When Mo3W (P2/m) is calculated with DFT-PBEsol, the lowest optical phonon at the zone centre (negative if imaginary) is 141.4 cm⁻¹, the electron-phonon coupling constant λ is 0.380 and the electrons' mean free path at 300 K is 13.53 nm.

When TaRuCo2 (P4/mmm) is calculated with DFT (r2SCAN), the lowest optical phonon at the zone centre (negative if imaginary) is 143.8 cm⁻¹.

We ran DFT-PBEsol on TiB2 (P6/mmm) (on the lattice of MgB2) and found that its resistivity times mean free path, ρλ (in the basal plane) is 23.98 10⁻¹⁶ Ω m², its resistivity times mean free path, ρλ (along c) is 25.64 10⁻¹⁶ Ω m², its Poisson's ratio (Hill average) is 0.067, its longitudinal speed of sound in a polycrystal is 10.12 km/s, its transverse speed of sound in a polycrystal is 6.893 km/s and its elastic Debye temperature is 1057 K. In the lab, unstrained TiB2 (P6/mmm) shows a Poisson's ratio of 0.11 (298 K), a longitudinal speed of sound of 11.3 km/s (ceramic, average over several tests, plate impact tests), a transverse speed of sound of 7300 m/s (ceramic, about 1% porous, ultrasonic) and a Debye temperature of 807 K (calorimetric, low temperature, acoustic modes only convention, low-temperature heat capacity).

When LaSnPb2 (P4/mmm) is calculated with DFT (r2SCAN), the volume is 29 Å³/atom.

When MgMoN2 (P63/mmc) (+2% biaxial strain in the (0001) plane, other dimensions held) is calculated with DFT-PBEsol, the mean distance to the nearest neighbour is 2.143 Å, the shortest distance from Mo to its first shell of neighbours is 2.131 Å and the longest distance from Mo to its first shell of neighbours is 2.131 Å.

We ran DFT-PBEsol on Al3GaN4 (P-4m2) and found that its elastic Debye temperature is 805.3 K.

We ran MACE-MPA-0 (machine-learned potential) on tantalum metal (Im-3m) (P = 4.5 GPa) and found that its volume is 18 Å³/atom. Experimentally, Ta (Im-3m) at ambient pressure has a volume of 18.06 Å³/atom (diffraction).

When beryllium telluride (F-43m) (+1% [111] uniaxial strain) is calculated with PBEsol on HSE06 bands + spin-orbit coupling, the electron mobility at 300 K (mean over directions) is 424.3 cm²/(V s), the electron mobility at 300 K (along the stress) is 457.3 cm²/(V s), the electron mobility at 300 K (across the stress, on average) is 407.8 cm²/(V s), the hole mobility at 300 K (mean over directions) is 777.5 cm²/(V s), the hole mobility at 300 K (along the stress) is 392.6 cm²/(V s) and the hole mobility at 300 K (across the stress, on average) is 969.9 cm²/(V s). When unstrained BeTe (zincblende, F-43m) is measured, the hole mobility is 20 cm²/(V s) (298 K).

When In2PdNi3 (P-6m2) is calculated with MACE-MPA-0 (machine-learned potential), the lowest optical phonon at the zone centre (negative if imaginary) is 11.22 cm⁻¹.

We ran PET-MAD-S 1.6 (machine-learned potential) on IrLaSi3 (I4mm) and found that its energy of formation is -0.9 eV/atom.

We ran PET-OMat-S (machine-learned potential) on cubic Laves phase Zn2Hf and found that its energy of formation is -0.2 eV/atom.

We ran PET-OMat-S (machine-learned potential) on Be (P63/mmc) and found that its bulk modulus is 120 GPa. Measurements on Be (P63/mmc) find a bulk modulus of 115 GPa (hcp, powder, 300 K, X-ray diffraction under compression).

We ran DFT (r2SCAN) on PbCa (P4/mmm) and found that its density of states within about 0.4 eV of the Fermi level is 0.387 states/eV per atom.

When NbHfB2 (R-3m) is calculated with DFT-PBEsol, the volume is 13 Å³/atom.

We ran DFT-PBEsol on PtZrGe (F-43m) (under biaxial strain of -1% in the (111) plane) and found that its lattice constant a is 6.104 Å, its density is 10.48 g/cm³, its mean distance to the nearest neighbour is 2.636 Å, its shortest distance from Ge to its first shell of neighbours is 2.634 Å, its longest distance from Ge to its first shell of neighbours is 2.671 Å and its strain normal to the (111) plane is 0.837 %.

When calcium difluoride (Fm-3m) (P = 20 GPa) is calculated with GW (G0W0 from PBE), the computed smallest direct gap is 11.91 eV. In experiments on CaF2 (Fm-3m) at ambient pressure, the smallest direct gap is 12.1 eV (far-UV reflectance).

When B2 RuHf is calculated with DFT-PBE, the bulk modulus is 197 GPa.

When Al2GaN3 (P3m1) is calculated with DFT-PBEsol, the lowest optical phonon at the zone centre (negative if imaginary) is 144.6 cm⁻¹, the mean lattice thermal conductivity at 300 K is 130.7 W/(m K), the lattice thermal conductivity across the c axis at 300 K is 157.0 W/(m K), the lattice thermal conductivity along the c axis at 300 K is 78.23 W/(m K) and the mean lattice thermal conductivity at 300 K with a single isotope of each element is 137.9 W/(m K).

When fluorite-type strontium difluoride (P = 3 GPa) is calculated with DFT-PBE, the computed band gap is 7.0 eV.

We ran DFT-PBEsol on Al5RhW2 (P4/mmm) and found that its phonon-limited resistivity at 300 K is 61 μΩ cm.

We ran PET-OMat-S (machine-learned potential) on cuprite dicopper oxide (under biaxial strain of +1.5% in the (001) plane) and found that its volume is 13 Å³/atom. In the lab, unstrained Cu2O (Pn-3m) shows a volume of 12.96 Å³/atom (diffraction).

When zinc-blende ZnS (F-43m) (at 1.5 GPa) is calculated with Stillinger-Weber (force field), the volume is 19 Å³/atom. Measurements on ZnS (F-43m) at ambient pressure find a volume of 19.09 Å³/atom (diffraction).

We ran WC on Cd3Pd2 (P-3m1) and found that its density of states within about 0.2 eV of the Fermi level is 0.380 states/eV per atom.

We ran hybrid DFT (HSE06) on SnGeSi4 (I-4m2) and found that its computed smallest direct gap is 0.854 eV.

We ran DFT-PBEsol on CdAg2Au (P-3m1) and found that its resistivity times mean free path, ρλ (mean over directions) is 10.34 10⁻¹⁶ Ω m², its resistivity times mean free path, ρλ (in the basal plane) is 10.25 10⁻¹⁶ Ω m², its resistivity times mean free path, ρλ (along c) is 10.52 10⁻¹⁶ Ω m², its Poisson's ratio (Hill average) is 0.387, its longitudinal speed of sound in a polycrystal is 3.535 km/s and its transverse speed of sound in a polycrystal is 1.517 km/s.

When B2 ScCu (Pm-3m) is calculated with MACE-MPA-0 (machine-learned potential), the volume is 17 Å³/atom. In experiments on it, the volume is 17.26 Å³/atom (diffraction).

We ran DFT-PBEsol on trimagnesium diantimonide (P-3m1) (+1% [11-20] uniaxial strain) and found that its energy relative to the unstrained cell is 0.394 meV/atom and its uniaxial stress, positive in tension is 0.490 GPa.

We ran PET-OMAD-S (machine-learned potential) on Sr3Ba (Fm-3m) and found that its volume is 53 Å³/atom.

When vacancy-ordered double perovskite cesium hexachlorostannate(IV) (Fm-3m) (P = 3 GPa) is calculated with DFT-PBEsol (remark: doubtful), the hole mass (harmonic mean over directions) is 1.174 m_e.

We ran DFT (LDA) on α-elemental tin (Fd-3m) and found that its density of states within about 0.2 eV of the Fermi level is 0.060 states/eV per atom.

We ran CHGNet 0.3.0 (machine-learned potential) on caesium auride (Pm-3m) (P = 3 GPa) and found that its volume is 35 Å³/atom. Experiment gives CsAu (Pm-3m) at ambient pressure a volume of 38.71 Å³/atom (diffraction).

When rock-salt TiC (Fm-3m) (+1.6% biaxial strain in the (110) plane, other dimensions held) is calculated with DFT (r2SCAN) (remark: without LO-TO splitting), the top optical phonon is 491 cm-1.